Calculated properties

Task: estimate the DFT-HSE06 result for Hf₂MoNi (P4/mmm) (on the lattice of Hf2MoPd) (remark: doubtful: differences from other cells or methods may come from unequal k-meshes, smearings or other settings; without LO-TO splitting).
Answer: top zone-centre optical mode 195 1/cm

Q: What does DFT (LDA) give for AuGaS₂ (Cc) (remark: without LO-TO splitting)?
A: The top zone-centre optical mode is 405 1/cm.

Measurements on unstrained BaBiO3 (monoclinic distorted perovskite, C2/m) find a highest zone-centre phonon of 570 cm⁻¹ (Raman scattering).
Q: What does PET-OMAD-S (machine-learned potential) give for rhombohedral BaBiO₃ (R3̄) (+1.12% shear strain between [1-100] and [0001]) (remark: doubtful: the cells may differ in a second way, such as a distortion that only some of them made, so their differences needn't come from the stated change; without LO-TO splitting)?
A: The top zone-centre optical mode is 485 1/cm.

Q: What does HISS give for CuSc2ZrO (P4/mmm) (remark: without LO-TO splitting)?
A: The top zone-centre optical mode is 546 1/cm.

Task: estimate the DFT-PBEsol result for Co₂SbAsTe₂ (P2₁) (remark: without LO-TO splitting).
Answer: top zone-centre optical mode 278 1/cm

Q: What does DFT-PBEsol give for KZnP (P6₃/mmc) (remark: without LO-TO splitting)?
A: The top zone-centre optical mode is 327 1/cm.

Task: estimate the EAM (force field) result for TaCu₂ (I4/mmm) (remark: without LO-TO splitting).
Answer: top zone-centre optical mode 232 1/cm

Task: estimate the DFT-PBEsol result for Cd₃STe₂ (Imm2) (-1% biaxial strain in the (001) plane) (remark: without LO-TO splitting).
Answer: top zone-centre optical mode 267 1/cm

Task: estimate the DFT-r2SCAN result for LaIrSi₃ (I4mm) (remark: without LO-TO splitting).
Answer: top zone-centre optical mode 381 1/cm

Q: What does DFT-PBEsol give for ZrSi₂C₃ (Imm2) (remark: without LO-TO splitting)?
A: The top zone-centre optical mode is 789 1/cm.

Q: What does PET-OMAD-S (machine-learned potential) give for YTa₂Ru₃ (P4/mmm) (remark: without LO-TO splitting)?
A: The top zone-centre optical mode is 218 1/cm.

Task: estimate the DFT-PBEsol result for HgMg3STe3 (P3m1) (remark: without LO-TO splitting).
Answer: top zone-centre optical mode 356 1/cm

Task: estimate the DFT-r2SCAN result for IrPt2Ag (Pmmm) (remark: without LO-TO splitting).
Answer: top zone-centre optical mode 188 1/cm

Task: estimate the DFT-r2SCAN result for B11 TiAu (P4/nmm) (remark: without LO-TO splitting).
Answer: top zone-centre optical mode 288 1/cm

Task: estimate the DFT-PBEsol result for KAg₃ZrSe₄ (P4̄3m) (+0.8% uniaxial strain along [110]) (remark: without LO-TO splitting).
Answer: top zone-centre optical mode 288 1/cm

Task: estimate the DFT-r2SCAN result for IrPTe (P213) (remark: without LO-TO splitting).
Answer: top zone-centre optical mode 385 1/cm